GGA-PBEsol run on Ga2AsSb (100) surface (space group Pmn2_1), 10.4 Å thick film finished: ionisation energy = 4.73 eV
optPBE-vdW run on HgPb2Br4 (space group C2/m), (110) surface, 12.7 Å film finished: ionisation energy = 6.13 eV
HSEsol run on CdCo2F6 (10-10) surface (space group P-31m), 4.5 Å thick film finished: ionisation energy = 7.17 eV
HSEsol run on CaTaNO2 (100) surface (space group I4/mcm), 5.4 Å thick film finished: ionisation energy = 5.86 eV
HSEsol run on TaAlN2 (11-20) surface (space group P3m1), 9.3 Å thick film finished: ionisation energy = 3.49 eV
r²SCAN run on ScBiS3 (space group P21/m), (100) surface, 6.1 Å film finished: ionisation energy = 6.17 eV
r²SCAN run on AlBN2 (010) surface (space group Pc), 11.3 Å thick film finished: ionisation energy = 5.12 eV
r²SCAN run on Cu2Ge3O8 (100) surface (space group C2/m), 9.6 Å thick film (remark: not the ground state) finished: ionisation energy = 6.27 eV
r2SCAN+D3(BJ)-ATM+SOC run on Mo4S5Se2Te (space group Pm), isolated sheet, 2-layer-thick film (remark: doubtful) finished: ionisation energy = 4.82 eV
HSE run on RbScTe2 (11-20) surface (space group P6_3/mmc), 6.4 Å thick film finished: ionisation energy = 4.44 eV
GGA-PBEsol run on ZnIn2SnSb4 (100) surface (space group I-42m), 6.4 Å thick film finished: ionisation energy = 4.82 eV
r2SCAN+rVV10 run on Na3SbCo2O6 (space group C2/m), (010) surface, 13.6 Å film finished: ionisation energy = 3.67 eV
HSE06+D3(BJ) run on WV3Se8 (space group Cm), isolated sheet, 1L nanosheet finished: ionisation energy = 5.97 eV
GGA-PBEsol run on SrAu2SiSe4 (100) surface (space group I222), 6.6 Å thick film finished: ionisation energy = 5.56 eV
HISS+SOC run on PtS2 (platinum disulfide) (space group Fd-3m), (001)-oriented surface, 12.5 Å thick film finished: ionisation energy = 6.41 eV
rVV10 run on PbCdBr2I2 (space group C2/m), isolated sheet, 3-layer-thick film finished: ionisation energy = 6.50 eV
r²SCAN run on Ga4NP3 (11-20) surface (space group P3m1), 3.7 Å thick film finished: ionisation energy = 5.98 eV
HSE run on Ba2SrS3 (space group P-3m1), (10-10) surface, 15.2 Å film finished: ionisation energy = 4.21 eV
GGA-PBEsol run on Lu2Zr2O7 (110) surface (space group C2/m), 10.9 Å thick film finished: ionisation energy = 6.60 eV
optB88-vdW run on AlBiSe (space group P2_1/m), isolated sheet, 1L nanosheet finished: ionisation energy = 4.48 eV
GGA-PBEsol run on In2GaPSb2 (100) surface (space group I-4m2), 8.7 Å thick film finished: ionisation energy = 4.58 eV
HSE12s run on Al3BN2P2 (11-20) surface (space group P3m1), 8.2 Å thick film (remark: doubtful: this k-mesh is coarse for a metal) finished: ionisation energy = 5.34 eV
SCAN+rVV10 run on CsAsH2 (010) surface (space group Cm), 11.9 Å thick film finished: ionisation energy = 3.61 eV
HSE12+SOC run on InGaAsSb (space group P2221), (110) surface, 8.6 Å film finished: ionisation energy = 5.16 eV
WC run on SnPS3, isolated sheet finished: ionisation energy = 5.69 eV
GGA-PBEsol run on AlOCl (aluminum oxychloride), neutral oxygen vacancy defect in a sheet, 24-atom simulation cell finished: ionisation energy = 7.79 eV
HSE run on BaSrZn2SiSn (11-20) surface (space group P3m1), 8.9 Å thick film (remark: doubtful: this k-mesh is coarse for a metal) finished: ionisation energy = 3.51 eV
HSE03 run on SnI2 (tin(II) iodide) (space group C2/m), isolated sheet, 1L nanosheet finished: ionisation energy = 6.21 eV [measured: SnI2 (C2/m): ionisation energy 5.64 eV (film, UPS)]
HISS run on Ge2Si5 (100) surface (space group C2/m), film thickness: 15.7 Å, termination: H finished: ionisation energy = 5.18 eV
LDA run on GaAlS3 (space group Cmc2_1), isolated sheet, 1L nanosheet finished: ionisation energy = 6.93 eV
GGA-PBEsol run on RbCaSb, (100) film, about 11 Å thick, with Mg for the outermost Ca finished: ionisation energy = 3.75 eV
LDA run on SnZnSSe (space group P3m1), isolated sheet, 3-layer-thick film (remark: doubtful) finished: ionisation energy = 5.02 eV